crystal; symmetry; case; method; remark; electron affinity χ [eV]; observed
rhombohedral BiSbSeTe2; R3m; 2D slab, number of layers: 2; DFT-LDA; doubtful; 4.54; -
trigonal Al3PAs2(11-20) slab; P3m1; 8.0 Å thick; PBE+D3(BJ); -; 4.25; -
CuPt-ordered Ga0.5Al0.5As(11-20) slab; -; 8.1 Å thick; DFT-LDA; -; 4.33; -
Mg3ZnO4; R-3m; (11-20) surface, 4.5 Å film; DFT (PBEsol); -; 3.65; -
orthorhombic ordered Ge0.5Si0.5O2(100) slab; Cmmm; 12.1 Å thick; PBE+D3(BJ); -; 5.30; -
thenardite (Na2SO4); Fddd; (010) face, 9.8 Å thick; DFT (PBEsol); -; 2.11; -
orthorhombic ordered AlP0.2As0.8(100) slab; Imm2; 8.0 Å thick; r2SCAN meta-GGA; -; 4.16; -
monoclinic AgCrP2Se6; C2; 2D slab, number of layers: 2; DFT (PBE); -; 4.43; -
monoclinic ordered Mg0.5Zn0.5O(010) slab; C2/m; 6.0 Å thick; r2SCAN meta-GGA; -; 3.51; -
alpha-PbO2-type SnO2(001) slab; -; 7.9 Å thick; DFT (PBE); -; 6.47; SnO2 (P42/mnm): electron affinity 4.9 eV
hexagonal ZnTe(10-10) slab; P6_3mc; 12.4 Å thick; DFT (PBEsol); -; 3.94; ZnTe (F-43m): electron affinity 3.5 eV (approximate value)
rhombohedral ordered In0.2Ga0.8As0.8Sb0.2(11-20) slab; R3m; 6.2 Å thick; HSEsol; -; 4.61; -
ZnSe(110) slab; -; 9.8 Å thick; DFT-LDA; -; 4.02; electron affinity 4.12 eV ((110) face, photoemission ionisation energy minus band gap)
trigonal Ga2InSb3(11-20) slab; P3m1; 6.6 Å thick; DFT (PBEsol); -; 4.61; -
orthorhombic Na3Ag2F5(010) slab; Immm; 4.9 Å thick; DFT (PBE); -; 3.53; -
rhombohedral BAlAsSb(11-20) slab; R3m; 7.8 Å thick; HSE03; -; 4.22; -